First-principles data

Within HSE06, tetragonal Br<sub>5</sub>Cs<sub>3</sub>Mn (space group I4/mcm) is found to have a theoretical E<sub>g</sub>^dir of 5.03 eV and a theoretical E<sub>g</sub> (with SOC) of 4.92 eV.
Within r2SCAN+rVV10, rhombohedral Ni<sub>2</sub>ScSn<sub>2</sub>Ti (space group R3m) is found to have a net spin moment of 0.0 μB per atom.
Within PBEsol, orthorhombic Ni<sub>2</sub>SnY<sub>2</sub> (space group Immm) is found to have a formation energy per atom of -0.6 eV per atom.
orthorhombic FeO<sub>5</sub>Ti<sub>2</sub> (space group Cmcm) (start: r²SCAN+U) was studied in DFT (r2SCAN+U), where its r²SCAN+U bandgap before the G₀W₀ correction equals 1.08 eV.
hexagonal ErPm<sub>3</sub> (space group P6<sub>3</sub>/mmc) was studied in r2SCAN, at 300 K with vibrations, where its phonon-corrected volume V at 300 K from the r2SCAN meta-GGA equals 33.76 Å³ per atom.
Within HSE06, rhombohedral In<sub>2</sub>S<sub>3</sub> (space group R-3c) is found to have a theoretical energy gap of 1.5 eV. Experimentally, In2S3 (β, I41/amd) has a band gap of 2.0 eV.
Within Meep, on r2SCAN, cubic CrV (space group Pm-3m) (gap: HSE06, wavelength: 248, period: 100, width: 30, height: 150) is found to have a WGP ER (λ = 248 nm) of 29.3 dB and a wire-grid transmittance T at λ = 248 nm of 68 %.
Within r2SCAN, tetragonal AsBiPd<sub>5</sub> (space group P4/mmm) is found to have a crystallographic density D<sub>x</sub> of 11.35 g/cm3, an E<sub>hull</sub> (compound itself excluded from the hull) of 2 meV per atom, a cohesive energy E<sub>c</sub> of 3.99 eV per atom and a N(E<sub>F</sub>) of 0.65 per eV per atom.
monoclinic Au<sub>4</sub>Ca<sub>5</sub> (space group P2<sub>1</sub>/c) was studied in r2SCAN+rVV10, where its second-highest principal plasma energy divided by the highest equals 0.93, its total solar absorptance of a smooth, flat surface equals 32 %, its light transmittance τ<sub>v</sub> of a layer of thickness 10 nm under daylight illumination equals 45 %, its plasmonic FOM (−Re ε/Im ε) at 1550 nm equals 0.42, its reflectivity R(λ = 1550 nm) equals 74 % and its reflectance contrast between polarisations at 1550 nm equals 2 points.
Within strained cells' stresses (r2SCAN), rhombohedral AuS<sub>2</sub>Sc (space group R-3m) is found to have a longitudinal modulus used as AMSET input of 96 GPa.
orthorhombic Ni<sub>2</sub>Zn<sub>3</sub>Zr (space group Imm2) was studied in r2SCAN, where its shear modulus G equals 62 GPa and its elastic modulus equals 164 GPa.
rhombohedral Bi<sub>2</sub>S<sub>3</sub>Sb<sub>2</sub> (space group R-3m) was studied in vdW-DF-cx, where its crystallographic density D<sub>x</sub> equals 6.72 g/cm3, its E<sub>hull</sub> (compound itself excluded from the hull) equals 30 meV per atom and its N(E<sub>F</sub>) equals 0.03 per eV per atom.
GdIrIn (space group P-62m) was studied in r2SCAN, where its formation energy per atom equals -0.8 eV per atom.
trigonal BaCrO<sub>6</sub>Re (space group P312) was studied in r2SCAN, where its volume equals 15 Å³ per atom.
monoclinic N<sub>3</sub>PSi (space group Cc) was studied in r2SCAN, where its formation energy per atom equals -0.8 eV per atom.
Within r2SCAN+rVV10, cubic BiCl<sub>6</sub>Cs<sub>2</sub>Na (space group Fm-3m) is found to have a shear modulus G of 13 GPa and an elastic modulus of 33 GPa.
Within r2SCAN, BN (space group F-43m) is found to have a crystallographic density D<sub>x</sub> of 3.50 g/cm3 and an E<sub>hull</sub> (compound itself excluded from the hull) of 72 meV per atom. In the lab, it shows a density of 3480 kg/m³ (cubic (β)).
Within r2SCAN, Gd2OsAg (space group P4/mmm) is found to have a crystallographic density D<sub>x</sub> of 11.38 g/cm3, an E<sub>hull</sub> (compound itself excluded from the hull) of 4 meV per atom, a cohesive energy E<sub>c</sub> of 5.00 eV per atom and a N(E<sub>F</sub>) of 0.49 per eV per atom.
tetragonal BFe (space group I4<sub>1</sub>/amd) was studied in PBEsol, where its average phonon-limited current spin polarization equals 34 %, its highest spin polarisation of the phonon-limited conductivity along any direction equals 47 %, its magnitude of the mean spin polarization P of the phonon-limited conductivity equals 34 % and its electron-phonon resistivity at 300 K along the direction of highest conductivity equals 20.76 μΩ-cm.
rhombohedral La<sub>2</sub>MgNi<sub>9</sub> (space group R3m) was studied in r2SCAN+DMFT at 600 K with a fixed double counting (remark: with mostly assumed scattering), where its paramagnetic DMFT electronic thermal conductivity at 600 K equals 16.9 W m-1 K-1.
Cu2CdSnTeSe3 (space group Cm) was studied in r2SCAN (remark: without scattering by electrons), where its r2SCAN phonon thermal conductivity in the a direction at 300 K from Boltzmann transport theory equals 4.39 W m-1 K-1, its b-axis lattice thermal conductivity at 300 K from the Boltzmann transport equation with r2SCAN equals 4.34 W m-1 K-1, its κ<sub>ph</sub> ∥ c (300 K, BTE, r2SCAN) equals 4.04 W m-1 K-1, its direction-averaged phonon thermal conductivity of the isotopically pure crystal at 300 K from the Boltzmann transport equation with r2SCAN equals 4.23 W m-1 K-1 and its largest principal value of the r2SCAN BTE lattice thermal conductivity tensor at 300 K equals 4.39 W m-1 K-1.
Within r2SCAN, trigonal ordered Ge<sub>0.25</sub>Si<sub>0.75</sub>O<sub>2</sub> (space group P3<sub>2</sub>21) is found to have an electron density-of-states effective mass of 0.55 m_0, a DOS effective mass m<sub>d</sub>* for holes of 11.54 m_0, a closest approach in energy of the next band to the lowest conduction band in the vicinity of the CBM of 1.33 eV, a lightest principal electron mass of 0.54 m_0, a maximum directional electron effective mass of 0.57 m_0 and a splitting between the spin-up and spin-down conduction band minima of 0.00 eV.
Within r2SCAN0, hafnon (HfO<sub>4</sub>Si) (remark: without LO-TO splitting) is found to have an ω<sub>max</sub>(Γ) of 1055 cm^-1. Experimentally, it has a highest zone-centre phonon of 1022 cm⁻¹ (powder, Raman spectroscopy).
orthorhombic Na<sub>2</sub>PdSe<sub>2</sub>(011) surface (space group Cmc2<sub>1</sub>) was studied in r2SCAN+rVV10 (remark: may be polar), where its E<sub>surf</sub> equals 0.6 J/m².
Within r2SCAN with the coupling to phonons, Ho3GeSe2 (space group No. 71) is found to have a γ (r2SCAN, with SOC correction if any) of 4.45 mJ/(mol K²).
tetragonal CuGa<sub>5</sub>Se<sub>8</sub> (space group P-42m) (temperature: 300, mass of: Ga, mass: 114.8) was studied in Boltzmann equation in r2SCAN, with Ga's mass set to 114.8, where its directionally averaged κ<sub>L</sub> at 300 K from the r2SCAN phonon BTE with one element's mass altered equals 6.53 W m-1 K-1, its r2SCAN Boltzmann-transport lattice thermal conductivity κ<sub>l</sub> along the best-conducting direction at 300 K after mass substitution on one element equals 7.49 W m-1 K-1, its smallest principal component of the lattice thermal conductivity tensor at 300 K from the Boltzmann transport equation with r²SCAN and a modified mass for one element equals 4.62 W m-1 K-1, its lattice thermal conductivity anisotropy κ<sub>max</sub>/κ<sub>min</sub> at 300 K with one element's mass changed (BTE, r2SCAN) equals 1.62, its r2SCAN BTE isotope-pure κ<sub>ph</sub> at T = 300 K, averaged over directions, with one element assigned a different mass equals 6.69 W m-1 K-1 and its mean relative phonon linewidth at 300 K (BTE, r2SCAN, one element's mass changed) equals 0.80 %.
gamma-SeO2 (space group Pmc21) was studied in HSE06+D3, where its formation energy per atom equals -0.7 eV per atom. As measured, SeO2 (P42/mbc) has a formation enthalpy of -225.4 kJ/mol (298 K).
tetragonal Be<sub>2</sub>CuGaSe<sub>4</sub>(110) surface (space group I-4) was studied in r2SCAN, where its E<sub>surf</sub> equals 0.9 J/m².
Within r2SCAN, the (101) surface of MgSn2O3 (space group Pnma) is found to have an E<sub>surf</sub> of 0.5 J/m².
rhombohedral MgO<sub>3</sub>Zr(01-15) surface (space group R3c) was studied in r2SCAN, where its E<sub>surf</sub> equals 1.8 J/m².
K2PtBr4 (space group P4/mmm) was studied in Boltzmann equation in r2SCAN, where its mean fractional phonon linewidth ⟨Γ/ω⟩ at T = 300 K from r²SCAN equals 8.9 %.
GeSiS4 (space group I-4) was studied in Boltzmann equation in r2SCAN, where its wave-like tunneling fraction of the lattice thermal conductivity at 300 K from the Boltzmann transport equation with r2SCAN equals 1.00 %, its ratio of maximum to minimum directional lattice thermal conductivity at 300 K from the Boltzmann transport equation with the r2SCAN functional equals 1.35, its lowest directional κ<sub>L</sub> at 300 K (r2SCAN, phonon BTE) equals 8.42 W m-1 K-1, its average phonon linewidth-to-frequency ratio at 300 K from the Boltzmann transport equation with r2SCAN equals 0.70 % and its κ<sub>l</sub>,avg at T = 300 K (r²SCAN) equals 9.4 W m-1 K-1.